Formula  Space group  System  Functional  Remark  WF [eV]  lab value
tetragonal ordered Zr0.25Ti0.75N  P4/mmm  (110)-oriented surface, 10.8 Å thick layer  GGA-PBE  -  2.47  -
orthorhombic NiPtGeSi  Pmn21  (100)-oriented surface, 7.1 Å thick layer  GGA-PBEsol  -  4.83  -
trigonal VSe2  P-3m1  2D sheet, layer count 4  r2SCAN meta-GGA  not the ground state; doubtful  5.07  VSe2 (P-3m1): work function 5 eV (film, 1 layer, 300 K, synchrotron photoemission)
tetragonal LaCuSbO  P4/nmm  (101)-oriented surface, 7.6 Å thick layer  r2SCAN meta-GGA  -  2.46  -
HfZr2Ti3N6  C2/m  (100) surface, 9.3 Å film  GGA-PBEsol  -  3.00  -
ordered Hf0.5Zr0.5S2  -  tantalum incorporated on the hafnium sublattice (Ta_Hf) in a sheet, dopant: Ta, 25%  GGA-PBE  -  5.35  -
orthorhombic IrPtGeSi  Pmc21  (010)-oriented surface, 12.2 Å thick layer  GGA-PBEsol  -  4.92  -
NiCu2Al  R-3m  (11-20) surface, 7.8 Å film  r2SCAN meta-GGA  -  4.45  -
B2 TiZn  Pm-3m  (110)-oriented surface, 13.1 Å thick layer  DFT-LDA  -  4.81  -
NbSe2  -  phosphorus incorporated on the selenium sublattice (P_Se) in a sheet, doped with 4.17% phosphorus, biaxially strained in-plane by +0.5%  GGA-PBEsol  -  5.39  -
rhombohedral GeSb2Se4  R3m  2D sheet, layer count 2  DFT-LDA  doubtful  4.58  -
hexagonal WN  P63mc  (10-10)-oriented surface, 5.0 Å thick layer  GGA-PBE  -  5.05  WN (phase not stated): work function 5 eV
TiZrPTe2  -  2D sheet  GGA-PBEsol  -  5.04  -
orthorhombic ordered Ti0.5Zr0.5  Pmmn  (100)-oriented surface, 7.6 Å thick layer  GGA-PBEsol  -  3.24  -
trigonal ordered W0.5Mo0.5N  P3m1  (11-20)-oriented surface, 7.0 Å thick layer  r2SCAN meta-GGA  -  4.45  -
WGeSi  -  film, in (110) orientation,, ca. 9 Å thick, outermost germanium exchanged for tin  DFT-LDA  -  4.76  -